Simulation summary

Q: What does rMS-RPBEl give for YSc₄InN₆ (space group P3m1)?
A: The calculated band gap is 0.63 eV.

Q: What does TASK give for Be₂HgZnTeSe₃ (space group Cm) (+1.6% biaxial strain in the (001) plane)?
A: The calculated band gap is 1.51 eV.

Task: estimate the M08-HX result for ScInTe₃ (space group Cmc2₁) (-4.5% uniaxial strain along [100]).
Answer: calculated band gap 3.30 eV

Task: estimate the DFT-HSE06 result for LaLuNi₄Ga₂ (space group P6̄m2).
Answer: calculated band gap 0.00 eV

Task: estimate the DD-r2SCANH result for C₁₄H₄S₁₂ (space group P1̄) (-2% biaxial strain in the (001) plane).
Answer: calculated band gap 2.60 eV

Task: estimate the PBEsol+DMFT result for NiTaF₆ (space group P4/mmm) (P4/mmm order with 33% unlike pairs).
Answer: calculated band gap 0.00 eV

Task: estimate the HISS result for C6H8N8S8 (space group C2/m) (at 3 GPa).
Answer: calculated band gap 0.00 eV

Q: What does HSE06+D3 give for monoclinic benzene (C₆H₆) (+3% biaxial strain in the (001) plane)?
A: The calculated band gap is 5.35 eV.

Q: What does MS2 give for BaPdGa6 (space group P4/mmm) (+2% biaxial strain in the (001) plane)?
A: The calculated band gap is 0.00 eV.

Task: estimate the DFT-HSE06 result for Mn₂InN (space group P6₃/mmc) (remark: not the ground state).
Answer: calculated band gap 0.00 eV

Q: What does DFT-HSE06 give for ScLiHfSe₄ (space group Imma)?
A: The calculated band gap is 1.62 eV.

Task: estimate the HSE12s result for Gd3Ga5O12 (space group Ia-3d).
Answer: calculated band gap 5.46 eV
In the lab, Gd3Ga5O12 (Ia-3d) shows a band gap of 5.7 eV (garnet, 298 K).

Q: What does DFT-PBEsol give for La₂RhPt₃Sn₄ (space group P4̄m2) (at 4 GPa)?
A: The calculated band gap is 0.00 eV.

Task: estimate the DFT-HSE06 result for SnPb₅SeTe₅ (space group Cm).
Answer: calculated band gap 0.95 eV

Q: What does DFT-HSE06 give for ordered HfSe₀.₅S₀.₅ (space group P3̄m1)?
A: The calculated band gap is 0.00 eV.

Task: estimate the r2SCAN+D3(BJ) result for C₃₀H₁₂O₄ (space group P1̄) (at 8 GPa).
Answer: calculated band gap 1.09 eV
Experiment gives C30H12O4 (P-1) an optical gap of 2.2 eV (film, UV-vis absorption onset).

Task: estimate the HSE06+D3 result for C26H16Te2 (space group P21/c).
Answer: calculated band gap 2.72 eV

Task: estimate the N12-SX result for Ca₂ZnNSb (space group P2₁/m) (on the lattice of Sr2ZnNSb).
Answer: calculated band gap 0.92 eV

Q: What does DFT (LDA) give for Ir₄MgZnHf₂ (space group I4/mmm)?
A: The calculated band gap is 0.00 eV.

Q: What does DFT-PBEsol give for CoPtAl2 (space group P21)?
A: The calculated band gap is 0.00 eV.

Task: estimate the MS-PBEl result for Cd₂CoSn (space group P6₃/mmc).
Answer: calculated band gap 0.00 eV

Task: estimate the DFT-HSE06 result for MgZnMo2N4 (space group P-3m1) (-3.6% uniaxial strain along [0001], other dimensions held).
Answer: calculated band gap 1.14 eV

Task: estimate the r2SCAN+rVV10 result for LaPtAu₂ (space group C2/c).
Answer: calculated band gap 0.00 eV

Q: What does DFT-HSE06 give for BaGeAs₂O₈ (space group C2/m) (-1.6% biaxial strain in the (001) plane)?
A: The calculated band gap is 5.12 eV.

Q: What does DFT-HSE06 give for Co₂Ga₂Se₅ (space group P3̄m1)?
A: The calculated band gap is 0.00 eV.

Task: estimate the DFT-HSE06 result for WCr₂PtC (space group P4/mmm) (+1% biaxial strain in the (001) plane).
Answer: calculated band gap 0.00 eV

Task: estimate the HSE06+D3(BJ) result for 2Ha-tantalum diselenide (+2.4% uniaxial strain along [1-100], other dimensions held).
Answer: calculated band gap 0.00 eV
Experiment gives unstrained TaSe2 (2H, P63/mmc) a band gap of 0 eV (a metal, no gap).

Q: What does DFT-HSE06 give for Li₂Pb₂Se₃ (space group C2/m)?
A: The calculated band gap is 0.95 eV.

Task: estimate the r2SCAN+rVV10 result for BaSrLa₂CoTe₂O₁₂ (space group R3).
Answer: calculated band gap 1.62 eV

Task: estimate the DFT (LDA) result for Ta₃CoBi (space group P2₁/m).
Answer: calculated band gap 0.00 eV

Q: What does DFT-r2SCAN give for HfNbCS (space group P6₃mc)?
A: The calculated band gap is 0.00 eV.

Task: estimate the M05 result for RaBi2O6 (space group P-31m).
Answer: calculated band gap 3.94 eV